First-principles data

r²SCAN+U gives BaCoO<sub>6</sub>Os (space group P312, #149) an absolute value of the nuclear quadrupole coupling constant of cobalt of 24.4 MHz, a maximum cobalt nuclear quadrupole resonance (NQR) frequency of 5.22 MHz, a principal EFG component V<sub>zz</sub> at the O site of 4.05 ×10²¹ V/m², a (V<sub>xx</sub> − V<sub>yy</sub>)/V<sub>zz</sub> at the O site of 0.86, an absolute value of the nuclear quadrupole coupling constant of oxygen of 2.51 MHz and a maximum oxygen nuclear quadrupole resonance (NQR) frequency of 0.679 MHz.
r²SCAN predicts that Ga<sub>4</sub>Ir<sub>2</sub>Sr<sub>3</sub> (space group C2/m, #12) has an optical reflectivity R at 450 nm of 47 %, an optical reflectivity R at 550 nm of 52 %, an optical reflectivity R at 633 nm of 52 % and an optical reflectivity R at 650 nm of 51 %.
r²SCAN gives Heusler GaRu<sub>2</sub>Ta (space group Fm-3m, #225) an imaginary dielectric function ε<sub>2</sub> (interband only) at 0.5 eV of 7.0, an imaginary dielectric function ε<sub>2</sub> (interband only) at 0.75 eV of 6.8, an imaginary dielectric function ε<sub>2</sub> (interband only) at 1 eV of 6.9, an imaginary dielectric function ε<sub>2</sub> (interband only) at 1.25 eV of 11, an imaginary dielectric function ε<sub>2</sub> (interband only) at 1.5 eV of 17 and an imaginary dielectric function ε<sub>2</sub> (interband only) at 2 eV of 19.
r²SCAN+rVV10 predicts that MnRh<sub>2</sub>Te<sub>4</sub> (space group Fd-3m, #227) has a formation energy relative to the convex hull of 43 meV/atom, a cohesive energy E<sub>c</sub> of 4.04 eV atom⁻¹, a mass density of 7.28 g/cm3 and a formation energy E<sub>f</sub> calculated with spin–orbit coupling (SOC) of -0.437 eV atom⁻¹.
r²SCAN+rVV10 gives PtTeY<sub>3</sub> (space group P2<sub>1</sub>/m, #11) an Y 4d contribution to N(E<sub>F</sub>) in states per eV per Y atom of 0.86, a Pt 5d contribution to N(E<sub>F</sub>) in states per eV per Pt atom of 0.073, a Te 5s contribution to N(E<sub>F</sub>) in states per eV per Te atom of 0.005 and a Te 5p contribution to N(E<sub>F</sub>) in states per eV per Te atom of 0.064.
r²SCAN+rVV10 predicts that SrCaPbCl6 (space group P42nm) has a conduction-band effective mass parallel to the ab plane of 3.2 m₀ and an effective mass of electrons along the crystallographic c axis of 25 m₀.
r²SCAN+U predicts that ErFeO3 (space group Pnma) has an E<sub>f</sub> of -2.9 eV atom⁻¹. Experiment gives it a formation enthalpy of -1397 kJ/mol (compiled experimental thermochemistry).
r²SCAN+rVV10 predicts that monoclinic ScNaK2Cl6 (space group P21/c) has an average QTAIM charge of K of 0.87 e, an average QTAIM charge of Na of 0.88 e, an average QTAIM charge of Sc of 2.03 e and an average QTAIM charge of Cl of -0.78 e.
r²SCAN predicts that AgAuMg (space group Cmcm, #63) has an average QTAIM charge of Mg of 1.60 e, an average QTAIM charge of Ag of -0.32 e and an average QTAIM charge of Au of -1.29 e.
r²SCAN gives Al<sub>4</sub>AuCoY<sub>2</sub> (space group Amm2, #38) a C44 of 51.2 GPa, a C55 of 60.8 GPa and a C66 of 97.5 GPa.
HSE gives PuS<sub>6</sub>Sb<sub>2</sub>Tl<sub>3</sub> (space group P-1, #2) a calculated electronic band gap of 1.5 eV.
r²SCAN gives TbAl (space group Pbcm) a (ρλ)_max (worst transport axis) of 53.8 ×10⁻¹⁶ Ω m².
r²SCAN gives CaPt<sub>2</sub>Y<sub>3</sub> (space group Pmc2<sub>1</sub>, #26) (remark: metallic, and in good metals electrons carry most of the heat) a bulk/shear modulus ratio of 3.14, a v<sub>l</sub> of 3.55 km/s, a transverse elastic wave velocity v<sub>t</sub> of 1.68 km/s, a mean acoustic wave velocity of 1.89 km/s, a T<sub>Debye</sub> of 191 K and a κ<sub>L</sub>,min of 0.44 W/(m·K).
r²SCAN shifted to the HSE06 gap gives pyrochlore O<sub>7</sub>Sn<sub>2</sub>Yb<sub>2</sub> a refractive index n (λ → ∞) of 1.88, an electronic contribution to the dielectric constant of 3.55, a 589 nm refractive index of 1.91, an Abbe number of 45, a direct absorption onset at α = 1 μm⁻¹ of 4.20 eV and a calculated absorption threshold measured from the band-gap energy of 0.12 eV.
r²SCAN+rVV10 predicts that Ag<sub>2</sub>BiSbTe<sub>4</sub> (space group P2/m, #10) has a C46 of 6.0 GPa.
r²SCAN+rVV10 shifted to the HSE06 gap gives C<sub>30</sub>H<sub>28</sub>N<sub>2</sub>NiS<sub>4</sub> (space group P-1, #2) a principal refractive index at 589 nm (54° from b) of 1.73, a 589 nm refractive index along an indicatrix axis inclined at 53° to a of 1.82 and a 589 nm refractive index along an indicatrix axis inclined at 38° to a of 2.07.